At the AM05 level, NiCo6W3Nb3 (Cm) shows a calculated band gap of 0.00 eV.
At the RPBE level, ordered TaSi0.5Ge1.5 (Amm2) shows a calculated band gap of 0.00 eV. As measured, TaSi0.5Ge1.5 (alloy) has a band gap of 0 eV (metallic, no gap).
At the rev-vdW-DF2 level, MoW2TaS8 (Pmm2) (uniaxial [100] strain of -2%) shows a density of states within about 0.4 eV of the Fermi level of 0.279 states/eV per atom, an energy relative to the unstrained cell of 5.245 meV/atom and a uniaxial stress, positive in tension of -4.572 GPa.
According to PBEsol, NbBiLi2O6 (R3) (+1.5% [0001] uniaxial strain, lateral dimensions fixed) has an energy relative to the unstrained cell of 1.387 meV/atom and a uniaxial stress, positive in tension of 3.271 GPa.
According to r²SCAN+rVV10, InZnScO4 (R3m) ((0001) in-plane biaxial strain of +3%) has a calculated smallest direct gap of 2.165 eV.
According to WC, cubic lanthanum aluminum oxide (+3% [110] uniaxial strain, lateral dimensions fixed) has a mean electron mass of 0.56 electron masses.
According to PBE, ordered Sr0.5Ca0.5HfO3 (Cmmm) has a hole mass (harmonic mean over directions) of 1.262 m_e, a shear modulus (Hill average) of 98.42 GPa, a Young's modulus (Hill average) of 243.6 GPa, a Poisson's ratio (Hill average) of 0.238 and a longitudinal speed of sound in a polycrystal of 6.346 km/s.
According to PBE+D3(BJ), ScGaO3 (P3m1) (remark: without LO-TO splitting) has a top optical phonon of 709 cm⁻¹.
According to PBE, CsCl-type ZrRu has a volume of 17.5 Å³ per atom. Measurements on ZrRu (Pm-3m) find a volume of 17.21 Å³/atom (diffraction).
At the RPBE level, galena (lead sulphide) ((001) in-plane biaxial strain of +1%) shows an energy relative to the unstrained cell of 1.825 meV/atom and a mean in-plane stress, positive in tension of 1.121 GPa.
According to SCAN, MnCrAs2 (Pmc21) has a largest spin moment on one atom of 2.657 μB.
At the HSE06@PBE level, perovskite caesium cadmium fluoride ((001) in-plane biaxial strain of +2%) shows a calculated smallest direct gap of 6.422 eV.
According to WC, Bi2Pd2Ba (P4/mmm) (remark: doubtful: it includes the strain energy of another functional's geometry) has an energy of formation of -0.51 eV per atom.
At the r²SCAN+D3(BJ)-ATM level, ordered AgIn0.5Ga0.5O2 (C2/m) shows a calculated band gap of 0.86 eV.
At the PBE level, alpha-Ti3C2Si ((0001) in-plane biaxial strain of -1.6%) shows a strain normal to the (0001) plane of 0.914 %.
According to LDA, ordered In0.5Ga0.5N (P3m1) ((0001) in-plane biaxial strain of -1%) has a calculated band gap of 0.20 eV. In the lab, In0.5Ga0.5N (alloy, wurtzite, P63mc) shows a band gap of 1.75 eV (film, 295 K, optical absorption).
According to PBE, Sr2N (distrontium nitride) (R-3m) has a density of states within about 0.2 eV of the Fermi level of 0.332 states/eV per atom, a mean Fermi velocity of 4.560 10⁵ m/s, a Drude plasma energy (mean over directions) of 2.489 eV, a Drude plasma energy (in the basal plane) of 2.954 eV, a Drude plasma energy (along c) of 1.061 eV and a resistivity times mean free path, ρλ (mean over directions) of 36.73 10⁻¹⁶ Ω m².
According to GLLB-SC, PbZnS2 (R3m) (on the lattice of PbCdS2) has a calculated band gap of 2.63 eV.
According to PBEsol, a free-standing 2D crystal of ordered BiSbSe0.5Te2.5 (+0.75% uniaxial strain along the shortest lattice vector) has a transverse strain in the plane of -0.199 %.
At the PBEsol level, K2NiF4-type dibarium stannate ((110) in-plane biaxial strain of -3%) shows a lowest optical phonon at the zone centre (negative if imaginary) of 83.34 cm⁻¹, a mean electronic relative permittivity of 4.373 and a long-wavelength refractive index (mean over directions) of 2.091.
According to PET-OMat-S (machine-learned potential), TiMoHfN3 (P3m1) has an elastic constant C44 of 166.4 GPa, a Poisson's ratio (Hill average) of 0.347, a longitudinal speed of sound in a polycrystal of 6.165 km/s, a transverse speed of sound in a polycrystal of 2.984 km/s and an elastic Debye temperature of 455.5 K.
At the LDA level, fcc gold shows an elastic constant C44 of 55.14 GPa, a Poisson's ratio (Hill average) of 0.423, a longitudinal speed of sound in a polycrystal of 3.458 km/s, a transverse speed of sound in a polycrystal of 1.264 km/s and an elastic Debye temperature of 166.8 K. As measured, Au (Fm-3m) has a C44 of 42 GPa (fcc, 298 K), a Poisson's ratio of 0.42, a longitudinal speed of sound of 3100 m/s, a transverse speed of sound of 1220 m/s, or 1.22 km/s and a Debye temperature of 175 K (resistivity, electrical conductivity).
At the PBE level, ordered In0.5Ga0.5AlO3 (R3) ((0001) in-plane biaxial strain of +1%) shows a volume of 10.3 Å³ per atom.
At the PBE level, In4AsN3 (P-43m) (uniaxial [001] strain of +1.5%) shows a volume of 19.0 Å³ per atom.